Computed values

crystal & symmetry & method & calculated bandgap [eV] & measured \\
\hline
monoclinic HfTaO$_3$N & P2$_1$ & HSE06 & 4.2 & Ta0.5Hf0.5N0.5O1.5 (alloy, P21/c): band gap = 2.27 eV (diffuse reflectance) \\
tetragonal EuRhAsF & P4/nmm & r2SCAN & 0.0 & - \\
orthorhombic Cs$_3$AgCu$_2$Te$_2$S & Cmcm & r2SCANh & 2.6 & - \\
PbZn5BeIn8Se20 & I-4 & HSE06 & 1.1 & - \\
orthorhombic Lu$_2$CrO$_6$ & P2$_1$2$_1$2$_1$ & r2SCAN & 1.1 & - \\
trigonal Rb$_4$Hf$_5$O$_{12}$ & P-3 & r2SCAN+rVV10 & 4.8 & - \\
orthorhombic Na$_2$CuSb & Cmcm & HSE06 & 1.0 & - \\
Pb2Co3VF12 & R3 & HSE06 & 2.4 & - \\